Computed values

TiS₂ in P4₂/nmc (at 8 gigapascals) was studied in GGA-PBEsol (remark: without LO-TO splitting), where its top optical phonon equals 418 cm-1. AlGaN2 in P3m1 was studied in GGA-PBE, where its mean electron mass equals 0.23 m_e. Within revPBE, AgCu₂Ti in F-43m is found to have an energy of formation of 0.07 eV/atom. ordered Na₀.₅K₀.₅Cl in P4/mmm was studied in WC, where its computed band gap equals 4.82 eV. cubic LaAlO₃ was studied in GGA-PBEsol, where its static permittivity equals 34.7. In experiments on LaAlO3 (perovskite, R-3c), the static permittivity is 23 (ceramic, at microwave frequency). In₇P₃Sb₄ in Imm2 (+0.5% [100] uniaxial strain) was studied in GGA-PBE, where its lattice constant a equals 4.513 Å, its lattice constant b equals 4.489 Å, its lattice constant c equals 44.20 Å, its density equals 5.131 g/cm³, its mean distance to the nearest neighbour equals 2.725 Å and its shortest distance from In to its first shell of neighbours equals 2.639 Å. Within GGA-PBE, zinc-blende CdTe in F-43m is found to have a lattice constant a of 6.619 Å, a density of 5.497 g/cm³, a mean distance to the nearest neighbour of 2.866 Å and a shortest distance from Cd to another atom of 2.866 Å. In experiments on CdTe (F-43m), a = 6.482 Å (zincblende, 298 K) and the density is 5.857 g/cm³ (cubic, 298 K, X-ray cell volume). Within GGA-PBEsol, cuprite (Cu₂O) is found to have a volume of 12.6 Å³/atom. When it is measured, the volume is 12.96 Å³/atom (diffraction). Within DFT-LDA, B2 NiAl in Pm-3m (-2% [111] uniaxial strain) is found to have a lowest optical phonon at the zone centre (negative if imaginary) of 314.0 cm⁻¹. Within GGA-PBEsol, ordered Hg₀.₅Zn₀.₅S in P2 (+1.2% [001] uniaxial strain) is found to have a hole mass (harmonic mean over directions) of 0.715 m_e, an energy relative to the unstrained cell of 0.596 meV/atom and a uniaxial stress, positive in tension of 0.843 GPa. Within GGA-PBEsol, CoPtNi₆Si₈ in Pm (at 2.5 gigapascals) is found to have a density of states within about 0.4 eV of the Fermi level of 0.274 states/eV per atom. Within r2SCAN+D4+SOC, KThCuS₃ in Cmcm (remark: doubtful: it includes the strain energy of another functional's geometry) is found to have an energy of formation of -1.74 eV/atom. CsSnBrI₂ perovskite in P4/mmm ((001) plane strained biaxially by -1.5%) was studied in rev-vdW-DF2, where its mean in-plane stress, positive in tension equals -0.737 GPa. Within WC, cubic PbVO₃ (NSP calculation) is found to have a density of states within about 0.4 eV of the Fermi level of 0.377 states/eV per atom. InNbO4 in P-4m2 (at 2 GPa) was studied in GGA-PBE (remark: doubtful), where its mean electron mass equals 0.68 m_e. Within GGA-PBEsol, GaAlNP in Pmm2 (+1.5% [100] uniaxial strain) is found to have an energy relative to the unstrained cell of 1.869 meV/atom and a uniaxial stress, positive in tension of 2.766 GPa. Within MACE-MPA-0 (machine-learned potential), Mg2CdGe3O6 in Cm is found to have an energy of formation of -1.70 eV/atom. KLaHf2O6 in Amm2 was studied in HSE06@PBE, where its computed smallest direct gap equals 5.735 eV. MnRuAs in P-62m (-3% biaxial strain in the (0001) plane, other dimensions held) was studied in GGA-PBE, where its density of states within about 0.2 eV of the Fermi level equals 0.548 states/eV per atom, its spin polarisation near the Fermi level equals -6.34 %, its largest spin moment on one atom equals 3.422 μB and its mean in-plane stress, positive in tension equals -13.90 GPa. CuPt-type In₀.₅Ga₀.₅P ((0001) plane strained biaxially by -0.75%) was studied in GGA-PBEsol, where its mean electron mass equals 0.06 m_e. Experimentally, In0.5Ga0.5P (partially ordered, R3m) has an electron mass of 0.08 m_e (film, from linear shift of interface free-electron to acceptor line in GaAs/In0.5Ga0.5P heterostructure, magneto-photoluminescence). ordered BaZr₀.₅Ti₀.₅O₃ in Fm-3m was studied in PET-OMAD-S (machine-learned potential), where its energy relative to the P4mm structure equals -1.30 meV/atom. Within DFT-LDA, NaZn₂ in P6/mmm (at 4 gigapascals) (remark: doubtful) is found to have a mean Fermi velocity of 9.436 10⁵ m/s. Within GGA-PBEsol, NaAsF₆ in Fm-3m (remark: doubtful) is found to have a hole mass (harmonic mean over directions) of 5.565 m_e. MgS in F-43m was studied in GGA-PBEsol, where its bulk modulus equals 58 GPa. Measurements on MgS (Fm-3m) find a bulk modulus of 78.9 GPa. Within GGA-PBEsol, Ba₂ScTaO₆ in P4/mmm is found to have a computed smallest direct gap of 1.155 eV. Experimentally, Ba2ScTaO6 (Fm-3m) has a band gap of 4.66 eV (powder, diffuse reflectance). Within r²SCAN, La₃CoPbO₈ in Cmcm is found to have a largest spin moment on one atom of 2.960 μB. Within HSE06@PBE, HfWO₅ in I4mm is found to have a computed smallest direct gap of 3.296 eV. In3AlN4 in P3m1 was studied in GFN1-xTB (tight binding), where its volume equals 16.1 Å³/atom. Within PET-MAD-S 1.6 (machine-learned potential), In₆GaAs₇ in R3m is found to have a lowest optical phonon at the zone centre (negative if imaginary) of 24.36 cm⁻¹. Hf₃VO₈ in C2/m was studied in SevenNet-l3i5 (machine-learned potential), where its lowest optical phonon at the zone centre (negative if imaginary) equals 66.45 cm⁻¹. ZrZn2In in P4/mmm was studied in MACE-MPA-0 (machine-learned potential) (remark: without LO-TO splitting), where its top optical phonon equals 197 cm-1. V₂O₅ in Pbam (lattice fixed to that of Ta₂O₅) was studied in r2SCAN0 (remark: doubtful: a control may not isolate what it is meant to, or may not be quite as described), where its computed smallest direct gap equals 3.358 eV. Measurements on unstrained V2O5 (Pmmn) find a smallest direct gap of 2.3 eV (powder, diffuse reflectance).